Within CHGNet 0.3.0 (machine-learned potential), a sheet of rhenium ditelluride (remark: without LO-TO splitting) is found to have a maximum zone-center phonon frequency (no LO-TO splitting) of 185 cm-1. CsCl-type rubidium iodide [Pm-3m, #221] ((001)-plane biaxial strain: +2%) was studied in DFT (PBE) (remark: without LO-TO splitting), where its maximum zone-center phonon frequency (no LO-TO splitting) equals 43 cm-1. In the lab, RbI (Fm-3m) shows a highest zone-centre phonon of 76 cm⁻¹ (film, far-infrared transmission). Within DFT (PBEsol), ordered Hg0.25Zn0.75S [Pm, #6] (at 4.5 gigapascals) (remark: without LO-TO splitting) is found to have a maximum zone-center phonon frequency (no LO-TO splitting) of 368 cm-1. Within MACE-MPA-0 (machine-learned potential), TaHf [P4/mmm, #123] (remark: without LO-TO splitting) is found to have a maximum zone-center phonon frequency (no LO-TO splitting) of 85 cm-1. Within r2SCAN meta-GGA, vacancy-ordered double perovskite cesium hexachloroplatinate [Fm-3m, #225] (remark: without LO-TO splitting) is found to have a maximum zone-center phonon frequency (no LO-TO splitting) of 331 cm-1. Experiment gives it a highest zone-centre phonon of 338.9 cm⁻¹ (low-temperature Raman). Within DFT-LDA, tetragonal hafnium oxide (remark: without LO-TO splitting) is found to have a maximum zone-center phonon frequency (no LO-TO splitting) of 686 cm-1. In the lab, HfO2 (P21/c) shows a highest zone-centre phonon of 773 cm⁻¹ (Raman scattering). Within DFT (PBE), CuPt-ordered InP0.5As0.5 (uniaxial [0001] strain of +0.5%) (remark: without LO-TO splitting) is found to have a maximum zone-center phonon frequency (no LO-TO splitting) of 289 cm-1. Within DFT (PBE), a sheet of HfSTe (remark: without LO-TO splitting) is found to have a maximum zone-center phonon frequency (no LO-TO splitting) of 298 cm-1. Within PET-OMAD-S (machine-learned potential), TaNbAsP [Cm] (remark: without LO-TO splitting) is found to have a maximum zone-center phonon frequency (no LO-TO splitting) of 395 cm-1. Within PET-OMAD-S (machine-learned potential), niobium phosphide [I41md, #109] (remark: without LO-TO splitting) is found to have a maximum zone-center phonon frequency (no LO-TO splitting) of 375 cm-1. Measurements on NbP (I41md) find a highest zone-centre phonon of 391 cm⁻¹ (single crystal, Raman at room temperature). Within PBE+rVV10L, ordered Ga0.5Al0.5N [P3m1, #156] (remark: without LO-TO splitting) is found to have a maximum zone-center phonon frequency (no LO-TO splitting) of 690 cm-1. A sheet of boron antimonide was studied in RPBE (remark: without LO-TO splitting), where its maximum zone-center phonon frequency (no LO-TO splitting) equals 698 cm-1.